{"compound": "Na2Se", "space_group": "Fm-3m", "system": "on the lattice of Na2S", "method": "PBE+D3(BJ)", "remark": "doubtful", "directionally averaged hole effective mass (harmonic mean) [m₀]": 0.750}
{"compound": "NaCl-type barium sulfide", "method": "DFT (PBE)", "remark": "without LO-TO splitting", "ω_max(Γ) [cm-1]": 137, "lab value": "highest zone-centre phonon = 150 cm⁻¹ (infrared reflection TO mode)"}
{"compound": "A15 Mo3Al", "space_group": "Pm-3n", "method": "PET-OMAD-S (machine-learned potential)", "volume per atom [Å³ per atom]": 14.9}
{"compound": "lanthanum trialuminide", "space_group": "P63/mmc", "method": "PET-OMat-S (machine-learned potential)", "enthalpy of formation [eV atom⁻¹]": 0.17, "lab value": "formation enthalpy = -176 kJ/mol (powder, direct calorimetry)"}
{"compound": "rock-salt lead selenide", "system": "-2.4% biaxial strain in the (001) plane", "method": "GFN1-xTB (tight binding)", "strain energy Es [meV per atom]": 28.83, "mean in-plane stress (negative in compression) [GPa]": -7.862}
{"compound": "zinc-blende boron phosphide", "space_group": "F-43m", "system": "+0.8% uniaxial strain along [001]", "method": "PET-MAD-S 1.6+D3(BJ) (machine-learned potential)", "strain energy Es [meV per atom]": 0.725, "axial stress under uniaxial loading (tensile positive) [GPa]": 2.466}
{"compound": "fluorite-type AuGa2", "method": "DFT (r2SCAN)", "N(E) within ~0.4 eV of EF [states/eV per atom]": 0.295, "unscreened plasma energy averaged over polarisation directions [eV]": 7.725, "directionally averaged resistivity–mean free path product [10⁻¹⁶ Ω m²]": 10.52}
{"compound": "Ir2RhAg", "space_group": "P3m1", "method": "DFT (r2SCAN)", "Debye temperature from elastic wave velocities [K]": 335.8}
{"compound": "TiTaC2", "space_group": "R-3m", "method": "WC", "N(E) within ~0.2 eV of EF [states/eV per atom]": 0.295, "Fermi-surface average of vF [10⁵ m/s]": 6.793}
{"compound": "Sc2InN3", "space_group": "I4/mmm", "system": "+2.4% uniaxial strain along [001]", "method": "PW91", "calculated minimum vertical band gap [eV]": 0.566}
{"compound": "hcp titanium", "method": "DFT (PBEsol)", "density [g/cc]": 4.754, "average distance from each atom to its closest neighbor [angstrom]": 2.842, "lattice parameter a [angstrom]": 2.899, "lattice constant c [angstrom]": 4.595, "average distance from the Ti site to its 12 nearest neighbors [angstrom]": 2.871, "lab value": "density = 4.507 g/cm³ (α, hcp), a = 2.95, c = 4.684 Å (α, hP2, 298 K)"}
{"compound": "BPSe4", "space_group": "I-4", "method": "DFT (PBEsol)", "remark": "without LO-TO splitting", "ω_max(Γ) [cm-1]": 604}
{"compound": "GaAl2N3", "space_group": "P3m1", "system": "-1% biaxial strain in the (0001) plane", "method": "DFT (PBEsol)", "calculated band gap [eV]": 2.91, "lab value": "GaAl2N3 (alloy, P63mc): band gap = 4.87 eV (film, optical transmittance and reflectance)"}
{"compound": "CaCAs2", "space_group": "R-3m", "method": "DFT-LDA", "elastic modulus C44 [GPa]": -3.66}
{"compound": "magnesium cyanamide", "space_group": "R-3m", "system": "+2.4% biaxial strain in the (0001) plane", "method": "DFT (PBEsol)", "elastic modulus C13 [GPa]": 52.72, "elastic modulus C33 [GPa]": 340.6, "elastic modulus C44 [GPa]": 6.57, "strain energy Es [meV per atom]": 6.015, "mean in-plane stress (negative in compression) [GPa]": 3.774, "Voigt-Reuss-Hill Poisson ratio ν_VRH": 0.360}
{"compound": "ordered Cs0.25Rb0.75F", "space_group": "Pm-3m", "method": "DFT (PBEsol)", "G_Hill [GPa]": 13.33, "E_Hill [GPa]": 34.55, "highest Γ-point phonon frequency of the simulation cell [cm-1]": 189.6, "CsF–RbF mixing energy (Fm-3m endmembers as reference) [meV per atom]": 11.66, "Voigt-Reuss-Hill Poisson ratio ν_VRH": 0.296, "polycrystalline longitudinal sound velocity [km/s]": 3.334}